Computed values

| Compound | Symmetry | Case | Theory | Remark | Result | experimental value |
|---|---|---|---|---|---|---|
| Re₃MoO₁₂ | Cmmm | - | PET-OMat-S (machine-learned potential) | - | volume 14 Å³/atom | - |
| anatase TiO2 | I41/amd | - | DFT (PBEsol) | - | mean electron effective mass 0.56 m_e | electron mass = 1 m_e (anatase, approximate) |
| In₅GaP₂Sb₄ | Cm | (001) in-plane biaxial strain of +2% | PET-MAD-S 1.6+D3(BJ) (machine-learned potential) | - | volume 31 Å³/atom | - |
| cubic SrSnO3 | Pm-3m | - | RPBE | doubtful: it includes the strain energy of another functional's geometry | formation energy -1.9 eV/atom | - |
| ordered Ge₀.₇₅Sn₀.₂₅Se₀.₈₇₅Te₀.₁₂₅ | Pm | - | PET-OMAD-S (machine-learned potential) | - | lowest optical phonon at the zone centre (negative if imaginary) 51.59 cm⁻¹ | - |
| 4H-carborundum | - | - | MEAM (force field) | - | energy relative to the R3m structure 1.35 meV/atom | - |
| copper aluminum dioxide (CuAlO₂) | P3m1 | - | SevenNet-0 (machine-learned potential) | - | shear modulus (Hill average) 25.04 GPa; Young's modulus (Hill average) 70.14 GPa; elastic constant C11 184.0 GPa; elastic constant C12 107.0 GPa; elastic constant C13 86.11 GPa; elastic constant C33 144.8 GPa | - |
| rock-salt caesium chloride | Fm3̄m | - | DFT (PBEsol) | doubtful; without LO-TO splitting | highest zone-center phonon frequency 88 cm-1 | CsCl (Pm-3m): highest zone-centre phonon = 101 cm⁻¹ (film, far-infrared transmission) |
| zirconium(IV) telluride (ZrTe₂) | P3̄m1 | - | PBE+D3(BJ) | - | resistivity times mean free path, ρλ (in the basal plane) 21.99 10⁻¹⁶ Ω m²; resistivity times mean free path, ρλ (along c) 63.07 10⁻¹⁶ Ω m² | - |
| ordered ZnSn₀.₅Ge₀.₅N₂ | Pc | +2% axial strain along [100] at fixed cross-section | DFT (PBEsol) | - | theoretical band gap 0.6 eV | - |
| CaCuP | P6₃/mmc | uniaxial strain ε = -3% along [0001] | DFT (r2SCAN) | - | lowest optical phonon at the zone centre (negative if imaginary) 108.7 cm⁻¹ | - |
| ScAl₅N₆ | R32 | - | DFT (PBE) | - | volume 11 Å³/atom | - |
| Ba₂TiSnO₆ | Amm2 | uniaxial strain ε = +0.8% along [001] | DFT (PBEsol) | - | energy relative to the unstrained cell 0.437 meV/atom; uniaxial stress, positive in tension 1.523 GPa | - |
| Pb4STe3 | Pm | - | optB88-vdW | - | formation energy -0.6 eV/atom | - |
| InCu₇O₄ | C2/m | (100) in-plane biaxial strain of -3% | DFT (PBEsol) | - | volume 14 Å³/atom | - |
| In₂GaYN₄ | I4̄ | - | SevenNet-l3i5 (machine-learned potential) | - | bulk modulus 137 GPa | - |
| MgZn6O7 | C2/m | +1.2% uniaxial strain along [010] | DFT (r2SCAN) | - | mean electron effective mass 0.23 m_e | - |
| C15b ZrNi₅ | - | (111) in-plane biaxial strain of +2.4% | DFT (PBE) | - | net magnetic moment 0.1 μB/atom | - |
| ordered Ba₀.₅Sr₀.₅ZrO₃ | Amm2 | - | DFT (PBE) | doubtful | hole mass (harmonic mean over directions) 1.248 m_e | - |
| osbornite (titanium(III) nitride) | - | (001) in-plane biaxial strain of -0.75% | DFT (LDA) | - | volume 9 Å³/atom | unstrained TiN (Fm-3m): volume = 9.51 Å³/atom (diffraction) |
| TiAl₂NbCo₈ | P3m1 | - | DFT (LDA) | - | density of states within about 0.4 eV of the Fermi level 1.237 states/eV per atom; spin polarisation near the Fermi level -11.94 %; largest spin moment on one atom 0.480 μB | - |
| Ni₂CuAl₂ | P3m1 | - | DFT (PBEsol) | - | lattice constant a 3.944 Å; lattice constant c 4.825 Å; density 6.002 g/cm³; mean distance to the nearest neighbour 2.368 Å | - |
| Zr4AlC3 | P63/mmc | - | MACE-MPA-0 (machine-learned potential) | without LO-TO splitting | highest zone-center phonon frequency 623 cm-1 | - |
| Na₆CO | P6̄m2 | - | DFT (r2SCAN) | - | theoretical band gap 0.0 eV | - |
| calcium hafnium oxide (CaHfO₃) | Pm3̄m | in the unit cell of SrHfO₃ | AM05 | - | lowest optical phonon at the zone centre (negative if imaginary) -160.7 cm⁻¹ | - |
| LiInSn₂O₆ | Pmm2 | (001) in-plane biaxial strain of -1.5%, no out-of-plane cell relaxation | DFT (PBEsol) | - | theoretical smallest direct gap 1.078 eV | - |
| GaAlPSb | Pmm2 | -2% biaxial strain in the (010) plane | PET-OMat-S+D3(BJ) (machine-learned potential) | - | volume 24 Å³/atom | - |
| Sc₂PbSnO₆ | R3 | - | DFT (PBEsol) | - | theoretical smallest direct gap 2.284 eV | - |
| L21 AuCuZn₂ | - | - | DFT (PBEsol) | - | volume 14 Å³/atom | volume = 14.38 Å³/atom (diffraction) |
| HfTaAlC | P3̄m1 | uniaxial strain ε = -2.4% along [0001] | PET-MAD-S 1.6 (machine-learned potential) | - | energy relative to the unstrained cell 7.690 meV/atom; uniaxial stress, positive in tension -6.441 GPa | - |
| MoVSe₄ | P6̄m2 | - | rev-vdW-DF2 | - | volume 20 Å³/atom | - |
| VWS₂Se₂ | P3m1 | - | r2SCAN+rVV10 | - | net magnetic moment 0.2 μB/atom | - |